Crystal & Symmetry & System & Functional & Remark & Result & expt. \\
\hline
Cs4AuIBrCl & P2/m & - & DFT-r2SCAN & - & average high-frequency dielectric constant 2.725; long-wavelength refractive index n∞ averaged over polarisation directions 1.651 & - \\
HP3-SiS₂ & - & +1.6% (001) biaxial strain & evGW0@r2SCAN & - & calculated band gap Eg 4.9 eV & - \\
Al₂InGa₂As₅ & Cm & -2.4% (010) biaxial strain & DFT-HSE06 & - & calculated band gap Eg 1.6 eV & - \\
CoSn2 & Fm-3m & +0.5% biaxial strain in the (001) plane & optB88-vdW & - & atomic volume 21 A^3/atom & unstrained CoSn2 (I4/mcm): volume = 18.42 Å³/atom (diffraction) \\
ZnHgSeTe & P3m1 & +1.5% (001) biaxial strain & PET-OMAD-S (machine-learned potential) & - & lowest Γ-point phonon frequency excluding acoustic modes (imaginary reported as negative) 20.59 cm⁻¹ & - \\
RhCuTe4 & P2/m & - & DFT-HSE06 & - & calculated band gap Eg 0.0 eV & - \\
Ba2Ag2Bi2SeS5 & Pm & - & SCAN+rVV10 & doubtful: it includes the strain energy of another functional's geometry & ΔEf -1.0 eV per atom & - \\
In₃GaAs₄ & Pmm2 & - & DFT-r2SCAN & - & lowest Γ-point phonon frequency excluding acoustic modes (imaginary reported as negative) 51.43 cm⁻¹ & - \\